Simulation summary

With PET-MAD-S 1.6 (machine-learned potential), we obtain for HfZr2Nb2N5 in Cm (+3% uniaxial strain along [010]) an atomic volume of 11.7 Å3/atom.

Calculations on NaAgO in No. 139 (starting from the I4̄m2 structure) with DFT (PBEsol) yield an atomic volume of 16.9 Å3/atom. In the lab, it shows a volume of 17.43 Å³/atom (diffraction).

With DFT (PBE), we obtain for Bh CoPt in No. 187 an atomic volume of 13.7 Å3/atom. As measured, CoPt (P4/mmm) has a volume of 13.34 Å³/atom (diffraction).

With EAM (force field), we obtain for TaWMo6 in Pm (+0.5% biaxial strain in the (001) plane) an atomic volume of 16.0 Å3/atom.

Calculations on gallium(III) phosphide (GaP) in No. 166 (under biaxial strain of +3.6% in the (0001) plane) with DFT (PBEsol) yield an atomic volume of 21.4 Å3/atom. In the lab, unstrained GaP (F-43m) shows a volume of 20.24 Å³/atom (diffraction).

Calculations on InAl₂ in No. 139 (at 8 GPa) with DFT (PBEsol) yield an atomic volume of 17.5 Å3/atom.

Calculations on Sn2HF in P-4m2 (at 6 GPa) with PET-OMat-S (machine-learned potential) (remark: doubtful: it relaxed to a cell whose proportions differ from the given one's by over 8%) yield an atomic volume of 16.8 Å3/atom.

Calculations on 4H-silicon carbide (starting from the P63mc structure) with DFT (PBE) yield an atomic volume of 10.5 Å3/atom. In experiments on SiC (R3m), the volume is 10.35 Å³/atom (diffraction).